Calculated properties

According to SevenNet-0 (machine-learned potential), Hf6N2O (P-31m, No. 162) has a bulk modulus of 182 GPa.
At the GFN1-xTB (tight binding) level, GeSi5C5Sn (P3m1, No. 156) (at 10 GPa) shows a volume of 12 Å³ per atom.
At the TASK level, K2MoF5 (P4/mmm, No. 123) (remark: not the ground state; doubtful) shows a mean electron effective mass of 0.79 electron masses.
According to PBEsol, ordered MgMnSi0.75Ge0.25 (I4mm, No. 107) (+1.5% uniaxial strain along [110]) (remark: not the ground state) has a calculated band gap of 0.0 eV.
At the HSE06+D3 level, VNO5 (P4/nmm, No. 129) shows a calculated smallest direct gap of 3.182 eV.
According to optB86b-vdW, CoRu3Sn8 (P422) has a density of states within about 0.4 eV of the Fermi level of 0.675 states/eV per atom.
At the LDA level, BiSb3Se4Te2 (R3m, No. 160) shows a mean electron effective mass of 0.13 electron masses.
According to PBEsol, Na2TlPS4 (I-42m) (remark: doubtful) has a lowest optical phonon at the zone centre (negative if imaginary) of 37.31 cm⁻¹.
At the r2SCAN level, CaGa2Al2 (P4/nmm) shows a formation energy of -0.4 eV per atom.
According to HSE06, Sn3Ge2Pb7 (Cm) has a volume of 37 Å³ per atom.
According to HSE06, LiO (P-62m, No. 189) has a calculated band gap of 4.2 eV. In experiments on LiO (P63/mmc), the optical gap is 3.0 eV (powder, 295 K, UV/Vis diffuse reflectance).
At the PBEsol level, MgHfPd2 (P4/mmm) shows a formation energy of -0.7 eV per atom.
According to r²SCAN-L, PtCu3 (Pm-3m, No. 221) (+2.4% biaxial strain in the (001) plane) has a volume of 13 Å³ per atom.
According to SevenNet-l3i5 (machine-learned potential), RbScSe2 (R-3m) has a formation energy of -1.6 eV per atom.
According to GW (G0W0@HSE06), Y3In3Bi2O14 (C2, No. 5) has a calculated band gap of 2.8 eV.
At the PBEsol level, Hf2GaC (R-3m, No. 166) shows a lowest optical phonon at the zone centre (negative if imaginary) of 117.8 cm⁻¹, a resistivity from phonons at 300 K (in the basal plane) of 12.03 μΩ cm, a resistivity from phonons at 300 K (along c) of 41.76 μΩ cm, an electron-phonon coupling constant λ of 0.275 and an electrons' mean free path at 300 K of 11.04 nm.